monoclinic ordered Ba₀.₅Sr₀.₅TiO₃ [Pm], biaxially strained by +1.2% in the (001) plane by CHGNet 0.3.0 (machine-learned potential) (remark: doubtful) → energy relative to the unstrained cell 0.547 meV/atom, mean in-plane stress, positive in tension 0.898 GPa
WMoSe3Te [P3m1], -2.25% uniaxial strain along [1-100], other dimensions held by GW (G0W0 from LDA) (remark: doubtful) → calculated smallest direct gap 1.197 eV
orthorhombic ordered MoS₁.₅Te₀.₅ [Imm2] by PBE+D3(BJ) → hole mass (harmonic mean over directions) 2.639 m_e
monoclinic CuAlCl₄ (cuprous aluminum chloride) [P2/m], uniaxial strain ∥ [100]: +2.4% by PBE+D4 → volume 21 Å³/atom; vs experimental value: unstrained CuAlCl4 (Pna21): volume = 25.06 Å³/atom (293 K, diffraction)